Calculated properties

When a (110)-oriented MnN surface (I4/m) (15.8 Å film) is calculated with r2SCAN, the E_surf is 0.97 J/m^2.
When Hf2ZnSi (P21/m) is calculated with PBEsol, the average DOS within approximately ±0.2 eV of the Fermi level is 0.547 states/eV per atom.
When Cr substituting for Mn in LiMnO4 (Cmcm) (25% Cr) is calculated with r²SCAN+rVV10, the total spin magnetic moment of the cell is 1 μ_B and the largest single-site spin moment (m_max) is 0.490 μ_B.
When ordered Sr0.5Ca0.5ZnCl4 (I-4) is calculated with MS0, the cell volume per atom is 24.7 Å^3/atom.
When a neutral In vacancy (11-fold site) in CaMnIn5 (P4/mmm) (28-atom cell, from the pure elements) is calculated with PET-OMat-S (machine-learned potential), the formation energy E_f is 1.09 eV.
When antimony on the copper site (Sb_Cu) in chalcopyrite CuBS2 (1 in 8) is calculated with GW (G0W0@r²SCAN), the theoretical HOMO-LUMO energy gap ΔE_HL is 0.761 eV.
When V substituting for Ir in L12 TiIr3 (Pm-3m) (1 in 24) is calculated with r2SCAN, the substitutional energy is 0.38 eV.
We ran LDA on sodium on the silver site (Na_Ag) in AgNCO (Cmcm) (25% Na) and found that its theoretical width of the largest electronic gap close to E_F is 2.793 eV and its theoretical HOMO-LUMO energy gap ΔE_HL is 2.793 eV. As measured, undoped AgNCO (Cmcm) has an optical gap of 4.0 eV (optical).
When a 2D form of V2Sn3Se10 (C2/m) (2 layers) is calculated with r2SCAN, the average DOS within approximately ±0.2 eV of the Fermi level is 0.312 states/eV per atom, the DOS spin polarization near E_F is 64.37 % and the largest single-site spin moment (m_max) is 1.483 μ_B.
We ran optPBE-vdW on a (101)-oriented CaPd4Sn2 surface (I4/mcm) (11.6 Å film) and found that its work function φ is 4.31 eV.
We ran HSE12s on silver on the nickel site (Ag_Ni) (4-fold site) in Ca2Ni3GaSi4 (C222) (1 in 9) and found that its average DOS within approximately ±0.4 eV of the Fermi level is 0.270 states/eV per atom.
When a neutral Al-on-P antisite (site 3 of 7) in In5GaAlP7 (R3m) (42-atom cell) is calculated with SCAN0 (remark: doubtful), the total spin magnetic moment of the cell is 0.500 μ_B and the largest single-site spin moment (m_max) is 0.052 μ_B.
When a neutral vacant arsenic site (Vac_As) (site 2 of 3) in ordered InP0.25As0.75 (Pmn21) (32-atom cell, from the pure elements) is calculated with BEEF-vdW (remark: doubtful: it includes the strain energy of another functional's geometry), the formation energy E_f is 1.58 eV.
We ran PBEsol on a neutral scandium antisite on the copper site (Sc_Cu) in Ba3Sc2Cu2O5S2 (I4/mmm) (28-atom cell) (remark: doubtful) and found that its total spin magnetic moment of the cell is 0.150 μ_B and its largest single-site spin moment (m_max) is 0.040 μ_B.
We ran r²SCAN+rVV10 on the (110) surface of TiAg2Al (P4/mmm) (4.2 Å film) and found that its magnetic moment is 0.41 μB/atom.
When a (110)-oriented Rh3Cu7 surface (C2/m) (7.0 Å film) is calculated with r2SCAN, the work function φ is 4.72 eV.
We ran WC on SrLaCuTe3 (P-1) and found that its theoretical width of the largest electronic gap close to E_F is 0.403 eV and its theoretical HOMO-LUMO energy gap ΔE_HL is 0.403 eV.
When a (10-10)-oriented Y2PdAs2 surface (P63mc) (14.7 Å film) is calculated with r2SCAN, the E_surf is 1.55 J/m^2.
We ran HISS on the (100) surface of HfZrCoAs (P21/m) (9.9 Å film) and found that its average DOS within approximately ±0.2 eV of the Fermi level is 0.478 states/eV per atom.
We ran r2SCAN on a (100)-oriented ordered Cd0.6Zn0.4Se0.4Te0.6 surface (Imm2) (8.7 Å film) and found that its IP is 5.50 eV.
We ran HSE12s+SOC on LaAl2Si2 (Fmmm) and found that its theoretical energy band gap is 0.00 eV.
When Na2UI6 (R-3) is calculated with r²SCAN+D3(BJ), the magnetic moment is 0.22 μB/atom.
We ran PBEsol on copper on the cadmium site (Cu_Cd) (site 2 of 2) in Be2Cd2Zn3S7 (Cm) (1 in 6) and found that its theoretical width of the largest electronic gap close to E_F is 1.967 eV and its theoretical HOMO-LUMO energy gap ΔE_HL is 0.000 eV.
We ran MS1 on a neutral zirconium antisite on the palladium site (Zr_Pd) (site 2 of 3) in Zr3Pd5 (P4/mmm) (32-atom cell, Zr-rich) (remark: doubtful: it includes the strain energy of another functional's geometry) and found that its formation energy E_f is 0.93 eV.
When iron on the germanium site (Fe_Ge) in Cu2Sb-type MnAlGe (P4/nmm) (1 in 8) is calculated with HSE06 (remark: doubtful: it includes the strain energy of another functional's geometry), the substitutional energy is 1.19 eV.
We ran r2SCAN on La3YBi4 (Cmmm) and found that its crystal density is 7.832 g/cm³, its average nearest-neighbour interatomic distance is 3.261 Å, its unit-cell parameter a is 9.299 Å, its cell length b is 13.15 Å, its unit-cell parameter c is 4.652 Å and its average distance d_avg from Bi to the 6 nearest atoms is 3.289 Å.
When a (11-20)-oriented RbCrSe2 surface (R-3m) (5.7 Å film) is calculated with PBEsol, the magnetic moment is 0.54 μB/atom.
We ran r2SCAN on gold on the palladium site (Au_Pd) in Pd3In7 (Im-3m) (1 in 12) (remark: doubtful) and found that its average DOS within approximately ±0.4 eV of the Fermi level is 0.206 states/eV per atom.
We ran LAK on a neutral Pd vacancy (4-fold site) in Y2Pd3AgAl4 (P-4m2) (30-atom cell, from the pure elements) (remark: doubtful: it includes the strain energy of another functional's geometry) and found that its formation energy E_f is 2.29 eV.
When FeTa2S6 (C2/m) is calculated with r²SCAN+rVV10, the unit-cell parameter a is 12.09 Å, the cell length b is 3.288 Å, the unit-cell parameter c is 9.896 Å, the crystal density is 5.854 g/cm³, the average nearest-neighbour interatomic distance is 2.352 Å and the lattice angle β of the conventional cell is 118.3 °.
When SrCa5O6 (C2/m) is calculated with HSE06, the theoretical width of the largest electronic gap close to E_F is 5.192 eV and the theoretical HOMO-LUMO energy gap ΔE_HL is 5.192 eV.
When a (110)-oriented TiTcCoSn surface (F-43m) (8.7 Å film) is calculated with r2SCAN, the average DOS within approximately ±0.2 eV of the Fermi level is 0.627 states/eV per atom.